DFT results

Q: What does GGA-PBEsol give for the (10-10) surface of wurtzite BP (P63mc) (11.0 Å film)?
A: The E_vac − E_CBM is 4.55 eV.

Q: What does GGA-PBEsol give for Mo2 Ta1 W1 (Fm-3m)?
A: The formation energy per atom is -0.14 eV atom⁻¹.

Task: estimate the PBEsol+D3(BJ) result for the (11-20) surface of Al1 Ga1 N2 (P3m1) (t_film = 6.3 Å).
Answer: VBM depth below vacuum 5.91 eV

Q: What does PET-MAD-S 1.6 (machine-learned potential) give for a neutral In vacancy defect in Al5 In1 (C2/m) (supercell size: 36 atoms, chemical potential limit: In-rich)?
A: The formation energy is 0.09 eV.

Task: estimate the GGA-PBE result for vacancy-ordered double perovskite Cs2WCl6 (Fm-3m).
Answer: formation energy per atom -1.40 eV atom⁻¹
Experimentally, Cs2WCl6 (Fm-3m) has a formation enthalpy of -1446 kJ/mol (298 K, combustion calorimetry).

Task: estimate the GGA-PBE result for Ge3 Si1 (P6_3mc).
Answer: cell length a 4.014 Å and length of lattice vector c 13.15 Å

Task: estimate the r²SCAN result for the (11-20) surface of PtAg3Cu4 (R3m) (6.8 Å film) (remark: doubtful: it includes the strain energy of another functional's geometry).
Answer: surface energy γ 1.33 J/m²

Task: estimate the PBE+D3(BJ) result for a sheet of Mo2Se3Te (Cm) (1 layer).
Answer: theoretical electronic band gap 1.37 eV
Experimentally, Mo2Se3Te (alloy, P63/mmc) has an optical gap of 1.42 eV (1 layer, photoluminescence peak).